According to r2SCAN, gallium(III) phosphate (space group I-4) has a high-frequency dielectric constant ε∞ (r2SCAN) of 2.36. Experiment gives GaPO4 (P3121) an electronic permittivity of 2.57 (optical).
According to r2SCAN, TiFeGe (space group P-62m) (spin polarization neglected) has a D_calc of 7.24 g cm⁻³, an E_coh per atom of 4.77 eV per atom and a total DOS at the Fermi energy of 0.684 per eV per atom.
According to r2SCAN, KAgO2 (space group Cmcm) has a formation energy from the elements of -0.78 eV per atom.
According to r2SCAN, Na2HgPdF6 (space group P2_1/c) has an atomic volume of 13.9 Å³/atom.
At the PBE level, Cu2MoO4 (space group I4_1/amd) shows a magnetization M of 0.00 μ_B/atom.
At the r2SCAN level, Sc2CuSi3 (space group P6/mmm) shows a D_calc of 3.99 g cm⁻³, an E_compound − E_competing phases of 30 meV per atom, an E_coh per atom of 4.96 eV per atom and a total DOS at the Fermi energy of 0.35 per eV per atom.
According to constrained RPA (on r²SCAN's bands without spin), zircon-type terbium chromate(V) (bands: r2scan) has a cRPA Hubbard U for the frontier d bands of 3.8 eV, a JH (cRPA, frontier d bands) of 0.39 eV, a U/W (cRPA, frontier d bands) of 3.57 and an energy cost of moving an electron between two ions divided by the hopping broadening of its orbitals of 4.02.
According to r²SCAN+U, dicalcium ferrite (space group C2) has a magnetization M of 0.00 μ_B/atom.